Calculated properties

crystal, symmetry, case, method, remark, result, lab value
orthorhombic EuW2Fe10, "Immm, no. 71", -, PBE+U, -, unit-cell parameter a 4.697 angstrom; cell length b 8.604 angstrom; lattice parameter c 8.715 angstrom, -
trigonal Pd9In2Sn, "P-3m1, no. 164", -, DFT-r2SCAN, -, ρ 11.25 g/cm^3; average nearest-neighbour interatomic distance 2.824 angstrom; unit-cell parameter a 5.664 angstrom; lattice parameter c 6.939 angstrom; ⟨d⟩ from the Pd site to its 12 NNs 2.832 angstrom, -
trigonal ordered InTe0.125S0.125Se0.75, "P3m1, no. 156", -, SevenNet-0 (machine-learned potential), doubtful: it includes the strain energy of another functional's geometry, E_f -0.48 eV per atom, -
PbCl2, Cmce, -, rev-vdW-DF2, -, ρ 4.859 g/cm^3; average nearest-neighbour interatomic distance 2.908 angstrom; unit-cell parameter a 4.407 angstrom; cell length b 7.389 angstrom; ⟨d⟩ from the Cl site to its 3 NNs 2.917 angstrom, "PbCl2 (cotunnite (Pnmb), Pnma): density 5.906 g/cm³ (299 K, X-ray diffraction)"
C15 YAl2, -, -, DFT-PBE, -, electronic DOS in a window of about ±0.2 eV centered on the Fermi energy 0.590 states/eV per atom, -
D03 Fe3Si, -, at 5 GPa, WC, -, electronic DOS in a window of about ±0.2 eV centered on the Fermi energy 0.858 states/eV per atom; mean carrier speed at the Fermi energy 2.111 10⁵ m/s; near-EF spin polarization 10.15 %; largest single-site spin moment (m_max) 2.467 μ_B, "Fe3Si (DO3 ordered, Fm-3m) at ambient pressure: ordered moment 1.35 μB (for Fe, polarized neutron diffraction)"
CaCu5-type LaCo5, -, at 6 GPa, DFT-PBEsol, -, computed band gap Eg 0.00 eV, -
rhombohedral ZnTiCTe, "R3m, no. 160", -, SevenNet-l3i5 (machine-learned potential), without LO-TO splitting, top zone-centre optical mode 803 cm⁻¹, -
orthorhombic TaW, "Cmmm, no. 65", -, PET-MAD-S 1.6 (machine-learned potential), -, Debye temperature derived from elastic moduli 257.9 K, -
orthorhombic YHfCoNi, "Pmc21, no. 26", -, SevenNet-0 (machine-learned potential), without LO-TO splitting, top zone-centre optical mode 207 cm⁻¹, -
tetragonal MnFeCu3Ni3, "P-4m2, no. 115", -, PET-OMat-S (machine-learned potential), -, average volume per atom 11.6 Å³/atom, -
spinel CuCr4FeS8, -, -, DFT (LDA), -, electronic DOS in a window of about ±0.4 eV centered on the Fermi energy 0.378 states/eV per atom; near-EF spin polarization 68.36 %; largest single-site spin moment (m_max) 2.832 μ_B, "ordered moment 3.06 μB (powder, for Fe, neutron diffraction)"
monoclinic ZrO2, "C2/m, no. 12", -, DFT-r2SCAN, -, average electron effective mass 2.28 m₀, -
cubic LiBr, "Fm-3m, no. 225", on the lattice of LiCl, SCAN, -, computed band gap Eg 6.54 eV, "unstrained LiBr (NaCl structure, Fm-3m): band gap 7.6 eV"
cubic FeCo2Si, "Fm-3m, no. 225", -, DFT-PBEsol, -, mean carrier speed at the Fermi energy 2.668 10⁵ m/s; largest single-site spin moment (m_max) 2.667 μ_B, "ordered moment 2.6 μB (L2_1 full Heusler, for Fe, 300 K, XMCD at L2)"
trigonal Sc4Mn7Al, "P-3m1, no. 164", -3% uniaxial strain along [11-20], DFT (LDA), -, electronic DOS in a window of about ±0.4 eV centered on the Fermi energy 1.112 states/eV per atom, -
monoclinic Ca5CdO6, "Cm, no. 8", -0.75% uniaxial strain along [100], DFT (LDA), -, computed minimum direct energy gap 2.391 eV, -
trigonal ordered InP0.5As0.5, "P3m1, no. 156", "+3% biaxial strain in the (0001) plane, other dimensions held", GFN1-xTB (tight binding), without LO-TO splitting, top zone-centre optical mode 321 cm⁻¹, -
SrEu3O4, Pm-3m, -, PET-OMat-S (machine-learned potential), -, Voigt–Reuss–Hill shear modulus 64.05 GPa; E_Hill 157.3 GPa; elastic constant C11 190.2 GPa; elastic constant C12 49.70 GPa; elastic constant C44 60.23 GPa; Poisson's ratio (Hill) 0.228, -
tetragonal ZrSn3O6, "P4/mmm, no. 123", -, DFT-PBEsol, -, average volume per atom 13.7 Å³/atom, -
tetragonal CrAu4, "I4/m, no. 87", -, PW91, -, net magnetic moment μ 0.77 μB/atom, -
orthorhombic W2MoO9, "Cmmm, no. 65", -1.5% biaxial strain in the (100) plane, MACE-MPA-0 (machine-learned potential), -, strain energy 9.572 meV per atom; average of the two in-plane principal stresses (tension taken as positive) -6.727 GPa, -
beta-Si3N4, P63/m, started as P63/m, DFT-PBEsol, -, energy difference ΔE with respect to the P31c phase -0.28 meV per atom, -
Mn2CoNi, Pmmm, -1% biaxial strain in the (001) plane, AM05, -, electronic DOS in a window of about ±0.4 eV centered on the Fermi energy 1.286 states/eV per atom; largest single-site spin moment (m_max) 2.085 μ_B, -
AsSbSe3, -, sheet, PET-OMat-S+D3(BJ) (machine-learned potential), without LO-TO splitting, top zone-centre optical mode 242 cm⁻¹, -
Zr6NiZn, Pm-3, -, DFT-PBE, -, electronic DOS in a window of about ±0.2 eV centered on the Fermi energy 1.332 states/eV per atom, -
hexagonal Sc2GaBi3, "P-6m2, no. 187", -2.25% biaxial strain in the (11-20) plane, DFT-PBEsol, -, electronic DOS in a window of about ±0.2 eV centered on the Fermi energy 0.579 states/eV per atom, -
Pb4Ge3Sn, R3m, -, PET-MAD-S 1.6 (machine-learned potential), without LO-TO splitting, top zone-centre optical mode 206 cm⁻¹, -
rock-salt LiI, -, -, DFT (LDA), -, average volume per atom 24.5 Å³/atom, volume 27.00 Å³/atom (diffraction)
Ge3SSe2, Immm, -, DFT (LDA), -, minimum optical phonon frequency ω_min at the Γ point (imaginary modes negative) -107.1 cm⁻¹, -
hexagonal ordered In0.5Ga0.5S0.5Se0.5, "P-6m2, no. 187", -3% uniaxial strain along [0001], SevenNet-0+D3(BJ) (machine-learned potential), -, average volume per atom 25.2 Å³/atom, -
cubic PbZrO3, "Pm-3m, no. 221", -, DFT-PBE, -, average volume per atom 14.7 Å³/atom, "PbZrO3 (Pbam): volume 14.27 Å³/atom (100 K, diffraction)"